Calculated properties

iron phosphate (FePO4) in C222; r²SCAN; volume: 25 Å³ per atom [expt.: FePO4 (P3121): volume = 13.73 Å³/atom (diffraction)]
bismuth oxysulfide (Bi2O2S) in I4/mmm; vdW-DF-cx; volume: 17 Å³ per atom
NaZnAl3As4 in P-43m; r²SCAN; volume: 22 Å³ per atom
K2Co3O6 in P1; r²SCAN+U+rVV10; volume: 13 Å³ per atom
B2 MgAu; GGA-PBE; volume: 18 Å³ per atom [expt.: volume = 17.31 Å³/atom (diffraction)]
MnGa2 in P4/mmm; r²SCAN+rVV10; volume: 15 Å³ per atom
LuY3H6 in F-43m; r²SCAN; volume: 14 Å³ per atom
K3Sn2O4F3 in I4/mmm; r²SCAN+rVV10; volume: 15 Å³ per atom
Ga(OH)F2 in C2/c; r²SCAN; volume: 9 Å³ per atom
Cs2FeAlO4 in F-43m; r²SCAN+U; volume: 18 Å³ per atom
Sc2Zr2As3S in P4/mmm; r²SCAN; volume: 20 Å³ per atom
CoNiSi in P-62m; GGA-PBE; volume: 11 Å³ per atom